DFT results

ZnNiCoSc3 (I4/mmm) / N12 / volume: 16 Å³ per atom
GaPt2Sc3 (P4/mmm) / HSE06 / density of states within about 0.2 eV of the Fermi level: 0.343 states/eV per atom / shear modulus (Hill average): 52.85 GPa / Young's modulus (Hill average): 138.6 GPa / elastic constant C11: 173.3 GPa / elastic constant C12: 129.1 GPa / elastic constant C13: 76.90 GPa
LaAuGa6 (P4/mmm), -2% biaxial strain in the (100) plane / r2SCAN (remark: without LO-TO splitting) / highest zone-center phonon frequency: 259 cm⁻¹
TiBaF6 (Cmme) / SevenNet-l3i5+D3(BJ) (machine-learned potential) / lowest optical phonon at the zone centre (negative if imaginary): -70.41 cm⁻¹
TiSiC2 (P3m1) / r2SCAN (remark: doubtful) / mean electron effective mass: 0.30 electron masses
LaNa2KI6 (R3), (0001) in-plane biaxial strain of +0.5% / r2SCAN / static dielectric constant: 7
Mg3PBr3 (Pm) / PBEsol+D3(BJ) / mean electronic relative permittivity: 3.827 / long-wavelength refractive index (mean over directions): 1.956
SnNiLa (P63/mmc) / HSE06 / bulk modulus: 65 GPa
WCsBr6 (R-3m), (0001) in-plane biaxial strain of +3% / mBEEF / volume: 39 Å³ per atom
Cs2NaAlCl6 (Fm-3m) / HSE06 / calculated band gap: 5.5 eV
Au5V (Amm2) / PET-OMat-S (machine-learned potential) / volume: 17 Å³ per atom
Zn3MgS3Se (Cm) / PET-OMAD-S (machine-learned potential) / formation energy: -0.9 eV per atom
Bi2Sn2Te5 (Cm) / r2SCAN / mean distance from Te to its 4 nearest neighbours: 3.132 Å
Ru2PtAl3 (P4/mmm) / rMS-RPBEl (remark: doubtful: it includes the strain energy of another functional's geometry) / formation energy: -0.9 eV per atom
GeSiC (Imm2), [100] axis strained uniaxially by +3% / r2SCAN / density of states within about 0.2 eV of the Fermi level: 0.015 states/eV per atom / energy relative to the unstrained cell: 10.08 meV/atom / uniaxial stress, positive in tension: 7.500 GPa
Hf2ZrGa3 (Cmmm), +2.25% biaxial strain in the (001) plane, other dimensions held / PBEsol / lowest optical phonon at the zone centre (negative if imaginary): 100.9 cm⁻¹
ZnMg3Te4 (P-43m), (111) in-plane biaxial strain of +1.5% / PBEsol (remark: without LO-TO splitting) / highest zone-center phonon frequency: 266 cm⁻¹
Si3C (P-4m2), +1.6% biaxial strain in the (001) plane, other dimensions held / PBEsol / energy relative to the unstrained cell: 6.193 meV/atom / mean in-plane stress, positive in tension: 4.258 GPa
ZnTe (P63/mmc) / r²SCAN+SOC / volume: 24 Å³ per atom [measured: ZnTe (F-43m): volume 28.22 Å³/atom (diffraction)]
In2Si2O7 (C2/m) / HSE06 / calculated band gap: 4.7 eV
PtSnS3Se (Cm), [001] axis strained uniaxially by +1% / r²SCAN+D3(BJ) / volume: 22 Å³ per atom
Bi4Ga4CdSe (R3m) / HISS / volume: 31 Å³ per atom
Cs2AuCuSe2 (C2/m) / PBEsol / calculated band gap: 1.4 eV
Ti2SiC (R3m) / HSE12s / calculated band gap: 0.0 eV
Rb3OI (Pm-3m) / N12 / formation energy: -1.1 eV per atom
SnAlCo2Fe8 (I4/mmm) / PET-OMat-S (machine-learned potential) / shear modulus (Hill average): 73.02 GPa / Young's modulus (Hill average): 180.8 GPa / elastic constant C11: 229.6 GPa / elastic constant C12: 22.12 GPa / elastic constant C13: 89.26 GPa / elastic constant C33: 173.8 GPa
CaNaSCl (R3m) / r²SCAN+rVV10 / mean electron effective mass: 0.40 electron masses
AlIn2P3 (P-3m1) / PBEsol / resistivity from phonons at 300 K (in the basal plane): 44.48 μΩ cm / resistivity from phonons at 300 K (along c): 41.66 μΩ cm / electron-phonon coupling constant λ: 1.009 / electrons' mean free path at 300 K: 2.950 nm
Al5Hf (Cmmm), [001] axis strained uniaxially by -1% / HSE06 / density of states within about 0.2 eV of the Fermi level: 0.421 states/eV per atom / energy relative to the unstrained cell: 0.722 meV/atom / uniaxial stress, positive in tension: -1.529 GPa
L10 CuAu / N12 (remark: without LO-TO splitting) / highest zone-center phonon frequency: 199 cm⁻¹
Cs4Br3I (Cmmm) / LC-ωPBE (remark: without LO-TO splitting) / highest zone-center phonon frequency: 77 cm⁻¹
Bi2LuLa5O6 (Cm) / MACE-MPA-0 (machine-learned potential) / shear modulus (Hill average): 24.71 GPa / Young's modulus (Hill average): 65.20 GPa / highest zone-centre vibration of the computed cell: 429.3 cm⁻¹ / energy of mixing from La3BiO3 and Lu3BiO3 in the C2/m structure: 43.25 meV/atom / Poisson's ratio (Hill average): 0.319 / longitudinal speed of sound in a polycrystal: 3.559 km/s